zinc-blende CdTe in F-43m, -1% [111] uniaxial strain
functional: Stillinger-Weber (force field)
average volume per atom: 34 A^3/atom
expt.: unstrained CdTe (F-43m): volume = 34.01 Å³/atom (diffraction)

CdBi2O6 in P-31m
functional: DFT-r2SCAN
theoretical direct band gap: 0.473 eV

Na in Im-3m, under +6.75% shear between [110] and [001]
functional: DFT-PBEsol
remark: doubtful
⟨dNN⟩: 3.499 Å
shortest Na nearest-neighbour distance: 3.499 Å
d_max from Na to its first coordination shell: 3.728 Å

AlBNP in R3m, +1.5% shear strain between [1-100] and [0001]
functional: PBE0@PBE
theoretical bandgap: 2.1 eV